Simulation summary

Within r2SCAN meta-GGA, Y4Ir2In5 (P2/m) is found to have a B0 of 71 GPa.

Ho11In6Si4 (I4/mmm) was studied in r2SCAN meta-GGA, where its Si 3p orbital occupancy per atom equals 3.2 and its barycentre of the filled part of the Si 3p band referenced to the Fermi energy equals -1.99 eV.

Fe4CoSiB2 (I4/mcm) was studied in r²SCAN + spin-orbit coupling, where its magnetocrystalline anisotropy coefficient equals 0.19 MJ/m³, its magnetocrystalline anisotropy energy equals 0.018 meV per magnetic atom, its anisotropy field equals 0.31 T, its magnetic hardness parameter κ equals 0.32, its theoretical limit of the magnetic energy product (BH)_max equals 298 kJ/m³ and its spin magnetization equals 1.53 T. In the lab, Fe4CoSiB2 (alloy, tetragonal Cr5B3 type, I4/mcm) shows a saturation moment per atom of 0.905 μB (5 K, SQUID magnetometry).

Within r²SCAN+rVV10, CeAg2Cl8 (C2/c) is found to have a Vzz at the Ag nucleus of 5.67 ×10²¹ V/m² and a silver electric field gradient (EFG) asymmetry parameter of 0.13.

Sc2FeAl8 (P4/mmm) was studied in r2SCAN meta-GGA, where its maximum spin moment within an atomic sphere equals 1.52 Bohr magnetons.

Within r2SCAN meta-GGA, NaCa4(BO3)3 (Ama2) is found to have a Vzz at the Na nucleus of 0.43 ×10²¹ V/m², a sodium electric field gradient (EFG) asymmetry parameter of 0.70, a Na quadrupolar coupling magnitude of 1.09 MHz and a highest zero-field quadrupole resonance frequency of the Na nuclei of 0.587 MHz.

Within r2SCAN meta-GGA, CaIr2Al2 (P4/nmm) is found to have a first-neighbor distance r(Ir–Al) of 2.45 Å and a first-neighbor distance r(Ca–Ir) of 3.20 Å.

AmTeO5 (P-1) was studied in r2SCAN meta-GGA, where its first-neighbor distance r(Te–O) equals 1.88 Å and its first-neighbor distance r(Am–O) equals 2.10 Å.

YPd2Sn (P63/mmc) was studied in r2SCAN meta-GGA, where its density of states at the Fermi energy equals 0.45 per eV per atom.

CuCrZrS4 (P2/m) was studied in r2SCAN meta-GGA, where its modulus of rigidity (G) equals 32.4 GPa, its Young's modulus equals 84.7 GPa, its Poisson's ratio equals 0.31, its ρ equals 4.34 g/cm^3, its bulk modulus of elasticity equals 70.4 GPa and its universal anisotropy index (5G_V/GR + KV/KR − 6) equals 2.5.

Within r2SCAN meta-GGA, Th7Ru3 (P63mc) is found to have a Th 6d orbital occupancy per atom of 2.8, a barycentre of the filled part of the Th 6d band referenced to the Fermi energy of -1.95 eV, a Th 5f orbital occupancy per atom of 0.5, a barycentre of the filled part of the Th 5f band referenced to the Fermi energy of -1.58 eV, a Ru 4d orbital occupancy per atom of 7.3 and a barycentre of the filled part of the Ru 4d band referenced to the Fermi energy of -2.52 eV.

Rb2SmErS4 (P2/m) was studied in r²SCAN+rVV10, where its conduction-band effective mass equals 0.56 m0.

Within r2SCAN meta-GGA, Y4AgAl12 (Im-3m) is found to have a real part of the dielectric function at 633 nm of -2.1 and an ε″(633 nm) of 28.

Within r2SCAN meta-GGA, LaHSe (P63/mmc) is found to have a conduction-band effective mass of 0.44 m0.

Within r²SCAN+U, NiPt12O16 (P-1) is found to have a size of the spin moment per nickel atom with spin-orbit interaction included of 1.68 Bohr magnetons and a total spin magnetic moment with spin-orbit coupling of 2.02 μB per formula unit.

Within r²SCAN shifted to the HSE06 gap + spin-orbit coupling, SrPb2S3 (Immm) is found to have a refractive index n (λ → ∞) of 3.16, an optical permittivity ε_opt of 10.0, a n at 589 nm of 3.66, a birefringence Δn at long wavelengths of 0.366, a Δn(589 nm) of 0.381 and an energy at which direct absorption first reaches 1 per micrometre of 1.41 eV.